| Compound | Symmetry | System | lab value | Functional | Remark | Highest Γ-point phonon frequency [cm^-1] |
|---|---|---|---|---|---|---|
| Na2ThSb2 | P-3m1 | - | - | HSEsol | without LO-TO splitting | 177 |
| ScCoBC | Pmc21 | - | - | MACE-MPA-0 (machine-learned potential) | without LO-TO splitting | 1091 |
| FeCoPtNi | Pmmm | - | - | EAM (force field) | without LO-TO splitting | 278 |
| Ni3Cu3Sn2 | Pmmm | - | - | DFT-r2SCAN | without LO-TO splitting | 234 |
| SnSiS2Se2 | - | 2D form | - | PET-OMat-S (machine-learned potential) | without LO-TO splitting | 435 |
| HgAl2O4 | P-42m | - | - | DFT-r2SCAN | without LO-TO splitting | 760 |
| Mg2PSb3 | Cmc21 | - | - | GAM | without LO-TO splitting | 308 |
| NaAgI6 | P-1 | - | - | DFT-PBEsol | without LO-TO splitting | 192 |
| AgC5N6H3 | P21/c | - | - | DFT-r2SCAN | without LO-TO splitting | 3198 |
| PdCu2Al | P4/mmm | - | - | MACE-MPA-0 (machine-learned potential) | without LO-TO splitting | 267 |
| Rb2Ag2SnSe4 | C222 | - | - | PET-MAD-S 1.6 (machine-learned potential) | without LO-TO splitting | 228 |
| Sc3YGaN5 | Imm2 | - | - | PET-MAD-S 1.6 (machine-learned potential) | without LO-TO splitting | 667 |
| Hf2ZrSnO8 | I-42m | - | - | DFT-PBEsol | without LO-TO splitting | 699 |
| MgCu2HfTe4 | I-42m | - | - | DFT-PBEsol | without LO-TO splitting | 244 |
| MgGeO3 | P4mm | - | MgGeO3 (R-3): highest zone-centre phonon = 719 cm⁻¹ (powder, 293 K, Raman spectroscopy) | SevenNet-l3i5+D3(BJ) (machine-learned potential) | without LO-TO splitting | 758 |
| C4H12I4N2 | P-1 | at 3 GPa | - | DFT-HSE06 | without LO-TO splitting | 3293 |
| Mn4Co3Ni | P4/mmm | - | - | DFT-PBEsol | without LO-TO splitting | 316 |
| CoGe4 | P3121 | - | - | DFT-PBEsol | without LO-TO splitting | 267 |
| HfZrTi2Cr2Ru2 | P-4m2 | - | - | DFT-PBEsol | without LO-TO splitting | 245 |
| Sc2Ti2BiSb | I4mm | - | - | PET-MAD-S 1.6 (machine-learned potential) | without LO-TO splitting | 235 |
| RbLiSe | P4/nmm | -1.2% uniaxial strain along [100] | - | DFT-PBEsol | without LO-TO splitting | 359 |
| Ni3Cu4 | R3m | - | - | EAM (force field) | without LO-TO splitting | 299 |
| CrNi2Te4 | C2/m | - | - | MACE-MPA-0 (machine-learned potential) | without LO-TO splitting | 193 |
| CdS | P63mc | - | CdS (F-43m): highest zone-centre phonon = 246 cm⁻¹ (film, 4.1 nm, 100 K, in situ resonant Raman) | DFT-PBEsol | without LO-TO splitting | 297 |
| La6GePb2 | Amm2 | - | - | SevenNet-0 (machine-learned potential) | doubtful; without LO-TO splitting | 133 |
| C3H5AuIN | P21/m | - | - | rVV10 | without LO-TO splitting | 3038 |
| BaTa2Sb2O11 | Cm | - | - | SevenNet-0 (machine-learned potential) | without LO-TO splitting | 947 |
| Ta5In3 | Cmmm | - | - | PET-OMAD-S (machine-learned potential) | without LO-TO splitting | 192 |
| Ni3Ag2Cu2 | I4mm | - | - | SevenNet-l3i5 (machine-learned potential) | without LO-TO splitting | 263 |
| Ti2NbNi3 | Amm2 | - | - | PET-OMat-S (machine-learned potential) | without LO-TO splitting | 294 |
| PdS | P63/mmc | +1% biaxial strain in the (0001) plane | unstrained PdS (tetragonal PdS, P42/m): highest zone-centre phonon = 400.1 cm⁻¹ (ceramic, 10 K, Raman scattering) | DFT-PBEsol | without LO-TO splitting | 219 |
| L10 FeNi | P4/mmm | - | - | DFT-PBEsol | without LO-TO splitting | 300 |